DFT results

tin(II) oxide, two-dimensional (2D) nanosheet, -0.5% biaxial strain in its plane
functional: DFT (LDA)
frequency of the lowest Γ-point optical mode (negative values denote imaginary frequencies): 94.73 cm⁻¹

Zn8S7Te (P3m1), +1.2% uniaxial strain along [11-20]
functional: DFT-PBEsol
remark: doubtful: the gap is so narrow that the bands may be crossed or inverted
calculated band-gap energy: 0.05 eV

Li6Mn2O7 (C2/m)
functional: DFT (r2SCAN)
maximum site-projected spin moment: 2.820 Bohr magnetons

Cd2HfZrO6 (Fm-3m)
functional: SCAN
remark: doubtful: it includes the strain energy of another functional's geometry
ΔE_f: -2.49 eV atom⁻¹

CsRbFe4As4 (Cmmm), -1.2% biaxial strain in the (100) plane
functional: DFT-PBEsol
remark: doubtful: it includes the strain energy of another functional's geometry
strain energy: -3.912 meV per atom

Ge3N2P2 (Pm), +2% biaxial strain in the (001) plane, other dimensions held
functional: DFT-PBE
remark: doubtful
strain energy: 8.037 meV per atom

K2PbSnCl6 (P4/mmm)
functional: DFT-PBE
remark: without LO-TO splitting
ω_max(Γ): 237 cm⁻¹

TiTa2NbN4 (R3m)
functional: DFT-PBE
ΔE_f: -1.10 eV atom⁻¹

Pb2ZrTiO6 (R3m)
functional: DFT-PBE
total energy with respect to the P4/mmm structure: -35.27 meV per atom

tungsten(V) oxide (Cmmm), +1% biaxial strain in the (001) plane, other dimensions held
functional: rev-vdW-DF2
⟨d_NN⟩: 1.925 angstrom
min. O–1NN distance: 1.887 angstrom
distance from O to its farthest first-shell neighbor: 2.192 angstrom

Ag3In4 (I4/mmm), +3% biaxial strain in the (001) plane, other dimensions held
functional: DFT (LDA)
N(E) within ~0.2 eV of E_F: 0.337 states/eV per atom
strain energy: 14.93 meV per atom
average in-plane stress (σ_xx + σ_yy)/2 (tensile > 0): 3.744 GPa

zinc blende gallium monophosphide
functional: DFT-PBE
calculated minimum direct energy gap: 1.577 eV
measured: smallest direct gap 2.88 eV (0 K, optical absorption)

FeSi-type RuSi (P213)
functional: GW (G₀W₀@PBEsol)
remark: doubtful: the step to a band edge, which was taken from another method's bands, may not hold here
calculated band-gap energy: 0.37 eV
measured: band gap 0.26 eV (electrical transport)

Nd2HgSiO6 (P4/mmm)
functional: MACE-MPA-0 (machine-learned potential)
frequency of the lowest Γ-point optical mode (negative values denote imaginary frequencies): -366.6 cm⁻¹

Ni3Tl2S2 (R-3m)
functional: PET-OMAD-S (machine-learned potential)
average volume per atom: 16.6 Å³ per atom

GeSi2O6 (C222)
functional: optB88-vdW
average volume per atom: 14.7 Å³ per atom

Ba2ZrSnO6 (Fm-3m)
functional: DFT-PBEsol
average electron effective mass: 0.46 m0

Cd2HgZnTe4 (P3m1), P3m1 order with 10% unlike pairs
functional: DFT (r2SCAN)
calculated band-gap energy: 0.48 eV

Co3NiSi8 (Cmmm), -1% biaxial strain in the (010) plane
functional: DFT-PBE
average volume per atom: 12.8 Å³ per atom

lead(II) zirconate (Amm2)
functional: HSEsol
calculated minimum direct energy gap: 3.898 eV

W6RhPt (P4/mmm)
functional: DFT-PBE
N(E) within ~0.2 eV of E_F: 0.894 states/eV per atom

SnCdS2 (P4/mmm)
functional: PET-OMAD-S (machine-learned potential)
frequency of the lowest Γ-point optical mode (negative values denote imaginary frequencies): 52.52 cm⁻¹

HfSi3O8 (C2), at 9 GPa
functional: SevenNet-l3i5 (machine-learned potential)
average volume per atom: 9.6 Å³ per atom

Al2NP (R3m), -1.5% biaxial strain in the (0001) plane
functional: MACE-MPA-0 (machine-learned potential)
strain energy: 4.553 meV per atom
average in-plane stress (σ_xx + σ_yy)/2 (tensile > 0): -3.196 GPa